PBEsol run on VCr2O6 (P42/mnm) finished: magnetization M = 0.6 Bohr magnetons per atom
r²SCAN run on LiCo2P2O8 (C2) finished: magnetization M = 0.0 Bohr magnetons per atom
RPBE run on BaYMn2O5 (P4/mmm) (remark: not the ground state) finished: magnetization M = 0.9 Bohr magnetons per atom; vs lab value: BaYMn2O5 (P4/nmm): saturation moment per atom = 0.1056 μB (powder, magnetization)
PBE run on YNiB2C2 (I4/mmm) finished: magnetization M = 0.0 Bohr magnetons per atom
LDA (VWN) run on Ni3Ag4 (I4/mmm) (remark: doubtful: the run may have ended in a false, metastable or unconverged electronic or spin state) finished: magnetization M = 0.0 Bohr magnetons per atom
rev-vdW-DF2 run on manganese selenophosphate (R-3), [11-20]–[1-100] shear strain: +1.5% finished: magnetization M = 0.0 Bohr magnetons per atom
PBEsol run on HfZr2MoO8 (Pmm2) finished: magnetization M = 0.2 Bohr magnetons per atom
PBE run on HfVN2 (P4/mmm), -2.4% uniaxial strain along [100] (remark: not the ground state) finished: magnetization M = 0.4 Bohr magnetons per atom
PBEsol run on CaMn2As2 (P-3m1), biaxially strained by -1% in the (0001) plane finished: magnetization M = 0.0 Bohr magnetons per atom
PBE run on CoAg2Cu (Pmm2) finished: magnetization M = 0.4 Bohr magnetons per atom
PBE+D3(BJ) run on VSnS4 (P2/m), at the lattice parameters of VSnSe4 finished: magnetization M = 0.0 Bohr magnetons per atom
PBE run on CuCr2Se4 (Fd-3m), +1.6% [001] uniaxial strain, lateral dimensions fixed finished: magnetization M = 0.7 Bohr magnetons per atom; vs lab value: unstrained CuCr2Se4 (normal spinel, Fd-3m): saturation moment per atom = 0.706 μB
PBE run on MgMn5S3Se3 (P3m1), +3% biaxial strain parallel to (10-10), zero out-of-plane strain finished: magnetization M = 2.1 Bohr magnetons per atom
PBE+U run on Y2Cr2Al2O9 (Pbam) finished: magnetization M = 0.0 Bohr magnetons per atom
PBEsol run on WTi3O8 (C2/m), +2% biaxial strain parallel to (001), zero out-of-plane strain (remark: doubtful: the run may have ended in a false, metastable or unconverged electronic or spin state) finished: magnetization M = 0.1 Bohr magnetons per atom
PBE run on Ga3CeO4 (Amm2), at a pressure of 15 GPa finished: magnetization M = 0.1 Bohr magnetons per atom
PBE run on Mn2Pt2GaBi (R3m), collinear AFM, moments changing sign from one (0001) plane to the next finished: magnetization M = 0.0 Bohr magnetons per atom
PBE run on FePt2Ni9 (P4/mmm) finished: magnetization M = 0.8 Bohr magnetons per atom
B3LYP run on NiClI (R3m), at a pressure of 4 GPa finished: magnetization M = 0.7 Bohr magnetons per atom
PBE run on KNaNiF4 (Fmm2), -1.5% biaxial strain parallel to (001), zero out-of-plane strain finished: magnetization M = 0.0 Bohr magnetons per atom
PBE run on MnCo2Pd (P4mm) finished: magnetization M = 1.8 Bohr magnetons per atom
BLYP run on ZrVF6 (I4/mmm) finished: magnetization M = 0.0 Bohr magnetons per atom
PBE+U run on Tl2Ti2V2O11 (C2/m) finished: magnetization M = 0.1 Bohr magnetons per atom
r²SCAN run on AgCuCoSn (F-43m) finished: magnetization M = 0.4 Bohr magnetons per atom
PBEsol run on Mn3AgN (P-4m2), -1% biaxial strain in the (001) plane finished: magnetization M = 0.0 Bohr magnetons per atom
PBE+U run on K2Ti4Mn2O13 (C2/m) finished: magnetization M = 0.3 Bohr magnetons per atom
PBE run on Co5Cu (P-6m2), biaxially strained by -3% in the (0001) plane finished: magnetization M = 1.3 Bohr magnetons per atom
r²SCAN run on SrMn4O7 (C2/c) finished: magnetization M = 1.3 Bohr magnetons per atom
PBE run on PtNi5 (Cmmm), [001] axis strained uniaxially by -1% finished: magnetization M = 0.6 Bohr magnetons per atom
PW91 run on TmYAg2 (Fm-3m), +1.5% biaxial strain in the (111) plane, other dimensions held finished: magnetization M = 0.3 Bohr magnetons per atom
SCAN run on MnFePtNi (Pmmm), [100]–[010] shear strain: +4.5% finished: magnetization M = 0.0 Bohr magnetons per atom
TPSS run on TiVO4 (P21/c), -1.5% biaxial strain parallel to (001), zero out-of-plane strain finished: magnetization M = 0.2 Bohr magnetons per atom